Calculated properties

## AuSn$_{2}$ [Fm$\bar{3}$m, cubic]
DFT (PBE) results
volume: 26.2 Å³ per atom
experiment: AuSn2 (Pbca): volume 23.72 Å³/atom (diffraction)

## CaRuO$_{2}$Se [P4/mmm, tetragonal], external pressure of 15 GPa
DFT-LDA results
density of states within about 0.2 eV of the Fermi level: 0.465 states/eV per atom

## table salt [Fm$\bar{3}$m, cubic], keeping the NaBr lattice
DFT (PBE) results
remark: doubtful
static dielectric constant: 17.5
experiment: unstrained NaCl (phase not stated): static permittivity 5.9 (298 K, dc)

## LaLuSi2O7 [C2], +4.5% shear strain between [100] and [010]
DFT (PBEsol) results
remark: doubtful
hole mass (harmonic mean over directions): 1.959 m_e